SevenNet-l3i5 (machine-learned potential) gives AlIn3Bi4 (P-43m) a Voigt–Reuss–Hill shear modulus of 8.78 GPa, a Young's modulus (Voigt–Reuss–Hill average) of 24.19 GPa, an elastic stiffness constant C11 of 41.12 GPa, an elastic stiffness constant C12 of 28.73 GPa, an elastic stiffness constant C44 of 11.10 GPa and a Poisson's ratio (Hill) of 0.377. PET-MAD-S 1.6 (machine-learned potential) gives ordered Sn0.5Ge0.1Si0.4 (R3m, rhombohedral) a Voigt–Reuss–Hill shear modulus of 26.41 GPa, a Young's modulus (Voigt–Reuss–Hill average) of 68.29 GPa, an elastic stiffness constant C11 of 88.32 GPa, an elastic stiffness constant C12 of 34.44 GPa, an elastic stiffness constant C13 of 34.60 GPa and an elastic stiffness constant C33 of 114.1 GPa. DFT-PBE predicts that HgTe (F-43m) (on the lattice of CdTe) (remark: doubtful) has a Voigt–Reuss–Hill shear modulus of 12.53 GPa, a Young's modulus (Voigt–Reuss–Hill average) of 33.79 GPa, an elastic stiffness constant C11 of 46.35 GPa, an elastic stiffness constant C12 of 32.61 GPa, an elastic stiffness constant C44 of 18.72 GPa and a Poisson's ratio (Hill) of 0.349. Measurements on unstrained HgTe (F-43m) find a shear modulus of 14.6 GPa (290 K, Hill average from single-crystal stiffnesses), a Young's modulus of 39.4 GPa (290 K, Hill average from single-crystal stiffnesses), a C11 of 53.86 GPa (single crystal, 290 K, ultrasonic) and a Poisson's ratio of 0.344 (isotropic average of measured elastic constants). Measurements on unstrained HgTe (cubic, F-43m) find a C44 of 21.2 GPa. Measurements on unstrained HgTe (zincblende, F-43m) find a C12 of 38.1 GPa (290 K). DFT-r2SCAN predicts that PdS (P42/mmc) has a Voigt–Reuss–Hill shear modulus of 21.47 GPa, a Young's modulus (Voigt–Reuss–Hill average) of 60.43 GPa, an elastic stiffness constant C11 of 156.7 GPa, an elastic stiffness constant C12 of 46.42 GPa, an elastic stiffness constant C13 of 99.83 GPa and an elastic stiffness constant C33 of 243.1 GPa. PET-OMat-S (machine-learned potential) gives matlockite-type BaClF (P4/nmm, tetragonal) a Voigt–Reuss–Hill shear modulus of 18.04 GPa, a Young's modulus (Voigt–Reuss–Hill average) of 47.12 GPa, an elastic stiffness constant C11 of 67.93 GPa, an elastic stiffness constant C12 of 22.66 GPa, an elastic stiffness constant C13 of 31.13 GPa and an elastic stiffness constant C33 of 58.01 GPa. Experiment gives it a C11 of 71.9 GPa (sound velocities), a C12 of 28.2 GPa (sound velocities), a C13 of 31.9 GPa (sound velocities) and a C33 of 65.6 GPa (sound velocities). EAM (force field) gives Co3PdPt2 (P3m1, trigonal) a Voigt–Reuss–Hill shear modulus of 66.14 GPa, a Young's modulus (Voigt–Reuss–Hill average) of 179.6 GPa, an elastic stiffness constant C11 of 320.2 GPa, an elastic stiffness constant C12 of 171.3 GPa, an elastic stiffness constant C13 of 149.2 GPa and an elastic stiffness constant C33 of 319.6 GPa. DFT-PBE gives B6Ca (Pm-3m, cubic) (fixed YB6 cell) a Voigt–Reuss–Hill shear modulus of 88.79 GPa, a Young's modulus (Voigt–Reuss–Hill average) of 226.8 GPa, an elastic stiffness constant C11 of 471.4 GPa, an elastic stiffness constant C12 of 18.88 GPa and an elastic stiffness constant C44 of 41.78 GPa. As measured, unstrained B6Ca (Pm-3m) has a Young's modulus of 451 GPa (298 K). DFT-PBEsol predicts that Cs2Pt (P63/mmc, hexagonal) has a Voigt–Reuss–Hill shear modulus of 7.03 GPa, a Young's modulus (Voigt–Reuss–Hill average) of 18.70 GPa, an elastic stiffness constant C11 of 32.67 GPa, an elastic stiffness constant C12 of 25.21 GPa and an elastic stiffness constant C13 of 10.13 GPa.